DFT results

| formula | symmetry | case | method | remark | result | experimental value |
|---|---|---|---|---|---|---|
| BaPbHfZrO6 | Pmmm | +1% uniaxial strain along [010] | r²SCAN | - | longest distance from Pb to its first shell of neighbours 2.976 Å; mean transverse strain -0.268 % | - |
| Pb₃LaTa₃O₁₂ | #160 | - | AM05 | - | electron effective mass 0.64 m_e | - |
| SiS2-type beryllium bromide | - | - | rev-vdW-DF2 | without LO-TO splitting | highest zone-center phonon 584 cm-1 | highest zone-centre phonon 585 cm⁻¹ (powder, Raman spectroscopy) |
| Ge₃Hf₃N₈ | #174 | - | PBE | - | hole mass (harmonic mean over directions) 1.266 m_e | - |
| Bi₂SiWO₈ | #6 | - | rev-vdW-DF2 | - | mean distance from the Bi site to its 4 nearest neighbours 2.296 Å | - |
| MoSeTe | C2/m | - | rev-vdW-DF2 | - | volume 23 Å³/atom | - |
| tetragonal SrTiO3 | I4/mcm | -1% uniaxial strain along [001] | r²SCAN | - | energy relative to the unstrained cell 1.068 meV/atom; uniaxial stress, positive in tension -2.945 GPa | - |
| Pb₃SiC₂ | #156 | - | rev-vdW-DF2 | - | volume 21 Å³/atom | - |